Calculated properties

Calculations on Cu3NiCo2As3 (C2/m, monoclinic) with r2SCAN+rVV10 yield a volume per atom of 13 Å^3/atom. Calculations on Co2PdS4 (R3m) with DFT-PBEsol yield a mass density of 5.61 g/cc, a signed distance to the hull of all other phases (positive above) of 37 meV atom⁻¹ and a DOS at the Fermi level of 0.52 per eV per atom. With DFT-r2SCAN, we obtain for WGaLaO6 (P2_1/m, monoclinic) an E_form of -2.7 eV atom⁻¹. With rev-vdW-DF2, we obtain for AlCu5La12Si3S28 (P3, trigonal) an E_form of -1.7 eV atom⁻¹. Calculations on ZnAgCoMoVSi (P1, triclinic) with DFT-r2SCAN yield an E_form of -0.2 eV atom⁻¹. With r2SCAN+rVV10, we obtain for BaMnCuAsTe (P4/nmm) an E_form of -0.9 eV atom⁻¹. With r2SCAN+DMFT at 600 K with a fixed double counting, paramagnetic, we obtain for FeTiSb (F-43m, cubic) (double counting: fixed, bands: r2scan, kelvin: 600) a DMFT gap in the paramagnetic phase of 0.0 eV, a largest persistent on-site moment along one axis in the paramagnetic DMFT solution of 1.03 μB and a maximum instantaneous local moment along a single axis (DMFT) of 1.87 μB. Calculations on Ga3Ni6CoLi2 (I4/mmm, tetragonal) (pair: Co Ni) with a learned potential, in random cells that it relaxed and DFT didn't yield an ordering energy from a machine-learning potential, with cells relaxed by the potential rather than by DFT of 1 meV atom⁻¹. Calculations on TiZrO3 (P2_12_12_1, orthorhombic) with r2SCAN+U yield a volume per atom of 12 Å^3/atom. With DFT-r2SCAN, we obtain for B2O3 (Cc, monoclinic) a mass density of 3.15 g/cc, a signed distance to the hull of all other phases (positive above) of 36 meV atom⁻¹ and an E_coh per atom of 6.69 eV atom⁻¹. Measurements on B2O3 (amorphous, vitreous) find a density of 1.8766 g/cm³ (273 K). Measurements on B2O3 (phase not stated) find a cohesive energy of 6.467 eV per atom (heats of formation). With r2SCAN+U, we obtain for GaFe3O6 (P2_1/c, monoclinic) a mass density of 5.52 g/cc and a signed distance to the hull of all other phases (positive above) of 9 meV atom⁻¹. Calculations on a (103)-oriented surface of Sc2Cd2Ba3P2O5 (I4/mmm, tetragonal) with DFT-r2SCAN yield a surface energy per unit area of 0.8 J m⁻². Calculations on Al3MoO6 (Pna21) (double counting: following, bands: r2scan, kelvin: 600) with r2SCAN+DMFT at 600 K, paramagnetic yield a paramagnetic DFT+DMFT gap of 2.2 eV, a largest persistent on-site moment along one axis in the paramagnetic DMFT solution of 2.85 μB and a maximum instantaneous local moment along a single axis (DMFT) of 2.99 μB. Calculations on BPF6 (P1, triclinic) with r2SCAN+rVV10 yield a volume per atom of 14 Å^3/atom. With r2SCAN+U, we obtain for the (11-22) surface of SrNiIrO6 (P312) a surface energy per unit area of 0.8 J m⁻². With DFT (LDA), we obtain for Co6Ni3In14 (C222) a volume per atom of 17 Å^3/atom. With r2SCAN+rVV10, we obtain for PrZrCl7 (P21) an E_form of -2.4 eV atom⁻¹. With DFT-r2SCAN, we obtain for a (411)-oriented surface of Zr4Sb3 (I-43d, cubic) a surface energy per unit area of 1.2 J m⁻². Calculations on the (11-20) surface of CdAlSbSe (R3m) with r2SCAN+rVV10 yield a surface energy per unit area of 0.6 J m⁻². With DFT-HSE06, we obtain for BaSr2Tc3O9 (I4/mmm) a volume per atom of 13 Å^3/atom. With r2SCAN+rVV10, harmonic, we obtain for CO2 (P4_2/mnm, tetragonal) (remark: relaxed again to a volume 8% smaller than its try's) a minimum optical phonon frequency at q = 0 (r2SCAN, imaginary given as negative) of 109 1/cm, a max. phonon frequency at q = 0 (r2SCAN, without NAC) of 2366 1/cm, a r2SCAN minimum phonon frequency ω_min over cell-doubling modes (< 0 if imaginary) of 49 1/cm, a frequency of the most unstable phonon mode from r2SCAN (negative, or 0 if all modes are stable) of 0 1/cm, a maximum phonon frequency (r2SCAN) of 2431 1/cm and a mode-averaged phonon frequency ω_avg from the r2SCAN meta-GGA of 621 1/cm. Experiment gives CO2 (alpha-CO2 (cubic), Pa-3) a highest zone-centre phonon of 2344 cm⁻¹ (film, 65 K, infrared transmission spectroscopy). With r2SCAN+rVV10, we obtain for a (10-11)-oriented surface of SnCuCl3 (R-3c, rhombohedral) a surface energy per unit area of 0.2 J m⁻². With DFT-r2SCAN, we obtain for DyK3F6 (R3m, rhombohedral) (remark: 4f moments left out) a magnetic moment of 0.0 μB per atom. Calculations on a (102)-oriented surface of Th2Cr2LaN6 (I4/mmm, tetragonal) with DFT-PBEsol yield a work function of 3.2 eV.